{"compound": "ZrCu2SiGe", "space_group": "Cmcm", "method": "MACE-MPA-0 (machine-learned potential)", "formation energy from the elements [eV/atom]": -0.4}
{"compound": "InGa₃Te₃S", "space_group": "P3m1, No. 156", "system": "+2% biaxial strain in the (0001) plane, other dimensions held", "method": "PBEsol+D3(BJ)", "computed smallest direct gap [eV]": 0.323}
{"compound": "Ba₂SrCaSb₂", "space_group": "P-4m2, No. 115", "method": "r2SCAN", "frequency of the lowest Γ-point optical mode (negative values denote imaginary frequencies) [1/cm]": 40.86}
{"compound": "Al₅N₂AsSb₂", "space_group": "R3m, No. 160", "method": "HSE06", "remark": "doubtful: it relaxed to a cell whose proportions differ from the given one's by over 8%", "computed E_gap [eV]": 0.0}
{"compound": "tetragonal zircon BVO", "space_group": "I4₁/amd, No. 141", "method": "r2SCAN", "Tr(κ_L)/3 at 300 K [W/(m K)]": 2.234, "κ_L perpendicular to c at 300 K [W/(m K)]": 1.884, "phonon thermal conductivity along the c-axis at 300 K [W/(m K)]": 2.933, "directionally averaged lattice thermal conductivity at 300 K without isotope scattering [W/(m K)]": 2.235, "experiment": "BiVO4 (C2/c): thermal conductivity 1.74 W/(m K) (polycrystal, 96% dense, 295 K, laser flash diffusivity with DSC heat capacity)"}
{"compound": "NiGe2", "space_group": "Pnnm", "method": "MS-PBEl", "formation energy from the elements [eV/atom]": -0.2}
{"compound": "NiAuSn", "space_group": "I4/mmm, No. 139", "method": "HSE06", "remark": "without LO-TO splitting", "highest Γ-point phonon frequency [1/cm]": 198}
{"compound": "Ta₃TiRh₄", "space_group": "I4/mmm, No. 139", "method": "PBEsol", "bulk modulus K [GPa]": 248}
{"compound": "ZrNbTiN3", "space_group": "P-3m1", "method": "r2SCAN+rVV10", "formation energy from the elements [eV/atom]": -1.7}
{"compound": "NaSbTe₂", "space_group": "P4mm, No. 99", "method": "HSE06", "computed E_gap [eV]": 0.3, "experiment": "NaSbTe2 (alloy, Fm-3m): band gap 0.47 eV"}
{"compound": "Tl2Pb2S3", "space_group": "C2/m", "method": "PET-MAD-S 1.6 (machine-learned potential)", "mean atomic volume [Å³ per atom]": 29}
{"compound": "GaAl₃As₃Sb", "space_group": "P3m1, No. 156", "method": "r2SCAN", "mean atomic volume [Å³ per atom]": 24}
{"compound": "Ti₂MoRu", "space_group": "Fm-3m, No. 225", "method": "LAK", "N(E) within ~0.2 eV of E_F [states/eV per atom]": 1.014, "Fermi-surface average of v_F [10⁵ m/s]": 4.494}
{"compound": "InGa₄AlN₆", "space_group": "P3m1, No. 156", "method": "PBEsol", "mean atomic volume [Å³ per atom]": 12}
{"compound": "Ti₂CoAl₃", "space_group": "P4/mmm, No. 123", "method": "r2SCAN+SOC", "N(E) within ~0.4 eV of E_F [states/eV per atom]": 0.695}
{"compound": "HfMn₂Cu₂Zn", "space_group": "Imm2, No. 44", "method": "HSE06", "remark": "doubtful: the cell and its end members may not have kept one structure", "energy of mixing ΔE_mix (reference states: HfCu₄Zn and HfMn₄Zn, both in space group F-43m) [meV/atom]": 99.12}